Q: What does GGA-PBEsol give for a neutral vacancy on the Mg sublattice (VMg) in Al2Zn2MgBa [P-3m1] (24-atom cell, from the pure elements) (remark: doubtful)?
A: The formation energy E_f is 1.15 eV.

Q: What does r2SCAN+rVV10 give for the (100) surface of MnFe2Ni3 [C2/m] (3.7 Å film)?
A: The magnetic moment is 2.12 μ_B/atom.

Task: estimate the sX-LDA result for AlCaAsO(11-20) [P63mc] (5.8 Å film).
Answer: calculated direct gap E_g,dir 2.013 eV

Task: estimate the LDA result for Zn3Cu4 [R-3].
Answer: DOS within ~0.4 eV of E_F 0.245 states/eV per atom

Q: What does HSE12s give for SnGeS3 [P21/c]?
A: The calculated E_g is 2.19 eV.
As measured, SnGeS3 (P21/c) has a band gap of 2.23 eV.

Q: What does r²SCAN give for In at the Pd position (InPd) (site 3 of 3) in SnPd5 [C2/m] (1 in 30)?
A: The unit-cell parameter a is 8.841 angstrom, the lattice constant b is 4.037 angstrom, the cell parameter along the c axis is 5.593 angstrom, the doped-site bond distance d_avg, averaged over the 12 nearest neighbours is 2.847 angstrom and the change in cell volume per atom is 1.155 %.

Task: estimate the r²SCAN result for Hf substituting for W (site 2 of 2) in W4Mo3C7 [P-6m2] (8.33% Hf).
Answer: DOS within ~0.4 eV of E_F 0.229 states/eV per atom

Task: estimate the GGA-PBEsol result for a neutral vacancy on the In sublattice (VIn) in In2AgNb [P4/mmm] (32-atom cell, from the pure elements).
Answer: formation energy E_f 1.59 eV

Task: estimate the LDA result for Pb substituting for Si (site 1 of 7) in Sn4Ge5Si7 [Cm] (1 in 14).
Answer: DOS within ~0.4 eV of E_F 0.112 states/eV per atom

Q: What does HSE give for the (110) surface of Cs2KCrBr6 [Fm-3m] (7.9 Å film)?
A: The maximum spin magnetic moment on a single atom is 3.016 Bohr magnetons.

Q: What does BEEF-vdW give for Bi at the Sc position (BiSc) (site 1 of 3) in Sc5Y3S8 [R-3m] (1 in 10) (remark: doubtful: it includes the strain energy of another functional's geometry)?
A: The energy of substitution is 3.54 eV.

Q: What does r²SCAN give for PdCuNa2K2S4 [Cm]?
A: The mass per unit volume is 3.160 g/cc, the average distance from each atom to its closest neighbor is 2.617 angstrom, the unit-cell parameter a is 11.18 angstrom, the lattice constant b is 3.554 angstrom, the cell parameter along the c axis is 11.17 angstrom and the ∠(a, c) of the conventional cell is 90.85 degrees.

Q: What does LAK give for Pb at the Al position (PbAl) in Al2BeSiN4 [I-42m] (1 in 16) (remark: doubtful: it includes the strain energy of another functional's geometry)?
A: The energy of substitution is 8.18 eV.

Task: estimate the LDA result for Al at the Sn position (AlSn) (site 1 of 2) in Sn2TiZr2Se10 [P3m1] (1 in 6) (remark: doubtful: it includes the strain energy of another functional's geometry).
Answer: energy of substitution -0.92 eV

Q: What does r²SCAN give for C at the N position (CN) (site 3 of 4) in TiHf6N7 [I4/mmm] (7.14% C)?
A: The unit-cell parameter a is 3.184 angstrom, the cell parameter along the c axis is 31.52 angstrom, the doped-site bond distance d_avg, averaged over the 6 nearest neighbours is 2.259 angstrom and the change in cell volume per atom is 0.532 %.

Q: What does r2SCAN+SOC give for Hf at the Gd position (HfGd) in cubic Laves phase Ir2Gd (1 in 8)?
A: The DOS within ~0.4 eV of E_F is 0.710 states/eV per atom, the net spin magnetisation per cell is 49.08 Bohr magnetons, the maximum spin magnetic moment on a single atom is 6.807 Bohr magnetons and the magnitude of the largest atomic orbital magnetic moment is 0.043 Bohr magnetons.

Task: estimate the HSE result for a (10-11)-oriented slab of Ga3Ba (about 7 Å thick, with Al for the outermost Ga).
Answer: calculated E_g 0.00 eV

Q: What does r²SCAN give for ZnPtZr4(100) [C2/m] (10.9 Å film)?
A: The work function φ is 3.90 eV.

Task: estimate the DSH result for Pt substituting for Sn (6-fold site) in Sn3O4 [P21/c] (1 in 12).
Answer: calculated maximum bandgap in the neighbourhood of the Fermi energy 2.412 eV and calculated gap between the highest occupied and lowest unoccupied levels 2.412 eV
Experimentally, Sn3O4 (P21/c) has a band gap of 2.61 eV (nanostructure, diffuse reflectance).

Task: estimate the HSE result for Al at the C position (AlC) (site 1 of 3) in GeSi12C3 [Cm] (1 in 6) (remark: doubtful: it includes the strain energy of another functional's geometry).
Answer: energy of substitution 0.54 eV

Q: What does HSE give for InAg2Sr2(100) [C2/c] (10.3 Å film)?
A: The calculated E_g is 0.00 eV.

Q: What does HSE give for Ag at the W position (AgW) in hexagonal tungstic oxide [P6/mmm] (11.1% Ag) (remark: doubtful)?
A: The calculated maximum bandgap in the neighbourhood of the Fermi energy is 1.061 eV.
When WO3 (hexagonal, P6/mmm) is measured, the optical gap is 3.17 eV (nanostructure, hydrothermal nanosheet film grown with 20% ethanol, UV-Vis Tauc plot).

Task: estimate the SG4 result for Sc4Co2Cu [R-3m].
Answer: DOS within ~0.2 eV of E_F 0.727 states/eV per atom

Task: estimate the LDA result for Al at the Sn position (AlSn) (site 2 of 3) in ordered Sn0.6Ge0.4 [F222] (1 in 18) (remark: doubtful: it includes the strain energy of another functional's geometry).
Answer: energy of substitution 0.11 eV

Q: What does r²SCAN give for Sn at the As position (SnAs) (site 1 of 4) in Ni4Hf3As4 [P1] (1 in 12)?
A: The DOS within ~0.4 eV of E_F is 0.344 states/eV per atom.

Q: What does HSE give for InCo2Y [Pmma]?
A: The magnetic moment is 0.92 μ_B/atom.

Task: estimate the HSE result for a sheet of SnSbTe3 [P21/m] (2 layers).
Answer: work function φ 4.99 eV

Task: estimate the HSE result for ordered In0.5Ga0.5As0.5Sb0.5(010) [Cm] (6.5 Å film).
Answer: ionisation energy 5.16 eV

Q: What does BEEF-vdW give for a nanosheet of CuC4N2H4Cl2 [C2/m] (3 layers) (remark: doubtful: the run may have ended in a false, metastable or unconverged electronic or spin state)?
A: The conduction band minimum below the vacuum level is 5.40 eV.

Q: What does r2SCAN+rVV10 give for Pt7ZnV [Imm2]?
A: The DOS within ~0.4 eV of E_F is 0.698 states/eV per atom and the energy of mixing ΔE_mix (reference states: VZn8 and VPt8, both in space group I4/mmm) is -120.0 meV per atom.

Q: What does r²SCAN give for a neutral Pd-on-P antisite in BaPdP [P-6m2] (24-atom cell, from the pure elements)?
A: The formation energy E_f is 1.80 eV.

Q: What does HSE give for a (110)-oriented slab of GaCoSc2 (about 9 Å thick, with Cu for the outermost Ga)?
A: The calculated E_g is 0.00 eV.